Simulation summary

Q: What does HSE06+D3(BJ) give for monoclinic C₂₆H₁₀F₄S₄ (#14) (at a pressure of 2 GPa) (remark: doubtful: the cell isn't fully relaxed)?
A: The lowest optical phonon at the zone centre (negative if imaginary) is 25.11 cm⁻¹.

Task: estimate the r²SCAN+D3(BJ) result for monoclinic C₈H₁₂ (#15).
Answer: lowest optical phonon at the zone centre (negative if imaginary) 52.36 cm⁻¹

Q: What does MACE-MPA-0 (machine-learned potential) give for tetragonal Ca₂Cr₂O₅ (#123) (remark: not the ground state)?
A: The shear modulus (Hill average) is 48.61 GPa, the Young's modulus (Hill average) is 129.7 GPa, the elastic constant C11 is 226.4 GPa, the elastic constant C12 is 174.7 GPa, the elastic constant C13 is 66.65 GPa and the elastic constant C33 is 163.3 GPa.

Task: estimate the r²SCAN-L result for triclinic C₁₈H₁₀F₂N₂S₄ (#2).
Answer: calculated band gap 0.00 eV

Q: What does WC give for Al3NP2 (P3m1)?
A: The elastic constant C44 is 42.08 GPa, the Poisson's ratio (Hill average) is 0.301, the Vickers hardness (empirical estimate) is 7.146 GPa, the longitudinal speed of sound in a polycrystal is 8.034 km/s, the transverse speed of sound in a polycrystal is 4.290 km/s and the elastic Debye temperature is 556.1 K.

Q: What does DFT-PBEsol give for tetragonal CaIn₂Se₄ (#111)?
A: The calculated band gap is 1.05 eV.

Task: estimate the DFT-r2SCAN result for orthorhombic Si₄Ti₂WZr (#47).
Answer: density of states within about 0.2 eV of the Fermi level 0.575 states/eV per atom

Q: What does DFT-PBEsol give for Pd2Cu2Ag3 (Cm) (+3% biaxial strain in the (010) plane)?
A: The volume is 14.7 Å³ per atom.

Task: estimate the DFT-PBEsol result for orthorhombic Hg₃Mg₂S₂Te₃ (#44) (at a pressure of 6 GPa).
Answer: calculated band gap 0.00 eV

Task: estimate the DFT (LDA) result for rhombohedral As₂CuK₅ (#166) (remark: doubtful: it includes the strain energy of another functional's geometry).
Answer: energy of formation -0.38 eV per atom

Q: What does PET-OMat-S (machine-learned potential) give for monoclinic La₅P₄Sb (#12) (ε_biax = +1% in the (001) plane, all other strains zero)?
A: The energy relative to the unstrained cell is 2.814 meV/atom and the mean in-plane stress, positive in tension is 1.518 GPa.

Q: What does r²SCAN+D3(BJ) give for trigonal Au₄Ga₄Se₇Te (#156)?
A: The energy of formation is -0.10 eV per atom.

Q: What does SevenNet-l3i5 (machine-learned potential) give for monoclinic C₆H₈Cl₂N₂Pt (#13) (remark: doubtful: it includes the strain energy of another functional's geometry)?
A: The energy of formation is -0.25 eV per atom.

Q: What does DFT-HSE06 give for Al3In3Se2S4 (P1)?
A: The calculated smallest direct gap is 1.115 eV.

Q: What does DFT-r2SCAN give for IrAsTe (Pca21) (-2.25% uniaxial strain along [010], other dimensions held)?
A: The median energy of the optical transitions is 3.848 eV, the energy relative to the unstrained cell is 10.58 meV/atom and the uniaxial stress, positive in tension is -7.701 GPa.

Task: estimate the HSEsol result for tetragonal Mo₃Ta₂ (#139) (remark: without LO-TO splitting).
Answer: top optical phonon 278 cm⁻¹

Task: estimate the DFT-r2SCAN result for orthorhombic Ca₃Mg (#63) (+1.5% [001] uniaxial strain).
Answer: longest distance from Ca to its first shell of neighbours 4.260 Å and mean transverse strain -0.653 %

Experimentally, SiO2 (amorphous) has an electron mass of 0.5 m_e (film, tunnelling effective mass, thermally grown thin oxide, Fowler-Nordheim tunnelling).
Task: estimate the DFT-r2SCAN result for orthorhombic tridymite (SiO2) (C2221) (+5.4% shear strain between [001] and [100]).
Answer: mean electron mass 0.55 electron masses

In experiments on PtSiZr (Pnma), the volume is 16.17 Å³/atom (295 K, diffraction).
Task: estimate the r²SCAN+SOC result for orthorhombic PtSiZr (#62).
Answer: volume 16.3 Å³ per atom

Task: estimate the HSE06+D3 result for rhombohedral Bi₄Se₃Te₃ (#160) (+2.4% strain along the [112̄0] axis, no transverse cell relaxation).
Answer: mean distance to the nearest neighbour 3.001 Å, shortest distance from Bi to its first shell of neighbours 2.861 Å and longest distance from Bi to its first shell of neighbours 3.110 Å

Task: estimate the DFT-r2SCAN result for KIF (I4/mmm).
Answer: calculated smallest direct gap 1.617 eV

Q: What does DFT-r2SCAN give for tetragonal HfZnZr₄ (#123) (-0.75% isotropic strain within the (100) plane)?
A: The density of states within about 0.2 eV of the Fermi level is 1.220 states/eV per atom, the energy relative to the unstrained cell is 1.083 meV/atom and the mean in-plane stress, positive in tension is -1.123 GPa.

Q: What does DFT-r2SCAN give for Ga2Sn4BiAs (Aem2)?
A: The longitudinal speed of sound in a polycrystal is 3.573 km/s, the transverse speed of sound in a polycrystal is 1.969 km/s and the elastic Debye temperature is 206.9 K.

Q: What does MACE-MPA-0 (machine-learned potential) give for tetragonal CrMoTi₂ (#123)?
A: The volume is 15.1 Å³ per atom.

Q: What does DFT-PBEsol give for tetragonal AuLa₂Ni₄Si₃ (#115)?
A: The volume is 16.3 Å³ per atom.

Task: estimate the DFT-HSE06 result for cubic Ge₆O₈Si (#216).
Answer: calculated band gap 3.46 eV

As measured, unstrained Si3N4 (γ (cubic spinel), Fd-3m) has a = 7.734 Å (synchrotron radiation). As measured, unstrained Si3N4 (γ, spinel, Fd-3m) has a density of 4.03 g/cm³.
Q: What does DFT-HSE06 give for gamma-trisilicon tetranitride (#227) (+3% isotropic strain within the (111) plane)?
A: The lattice constant a is 7.846 Å, the density is 3.861 g/cm³, the mean distance to the nearest neighbour is 1.827 Å, the shortest distance from Si to its first shell of neighbours is 1.768 Å, the longest distance from Si to its first shell of neighbours is 1.908 Å and the strain normal to the (111) plane is -0.636 %.

Task: estimate the DFT-HSE06 result for hexagonal Au₂Nb (#191) (+3% isotropic strain within the (0001) plane).
Answer: calculated band gap 0.00 eV

Q: What does r²SCAN+rVV10 give for cubic CoCu₄Nb (#216) (at the lattice parameters of NbIrCu₄)?
A: The density of states within about 0.2 eV of the Fermi level is 0.589 states/eV per atom, the spin polarisation near the Fermi level is 0.56 % and the largest spin moment on one atom is 1.703 μB.

In the lab, unstrained Bi4Se3 (laitakarite type, R-3m) shows a = 4.27, c = 39.97 Å.
Task: estimate the r²SCAN+D3(BJ) result for laitakarite (Bi4Se3) (R-3m) (-2.4% uniaxial strain along [0001]).
Answer: lattice constant a 4.294 Å, lattice constant c 39.81 Å, density 8.406 g/cm³, mean distance to the nearest neighbour 2.947 Å, shortest distance from Bi to its first shell of neighbours 2.886 Å and longest distance from Bi to its first shell of neighbours 3.079 Å

Q: What does rev-vdW-DF2 give for monoclinic CuMoSe₃Te (#6)?
A: The mean distance from the Cu site to its 6 nearest neighbours is 2.546 Å.

Q: What does vdW-DF2 give for rhombohedral SSe₂Y₂ (#160)?
A: The lowest optical phonon at the zone centre (negative if imaginary) is 51.86 cm⁻¹.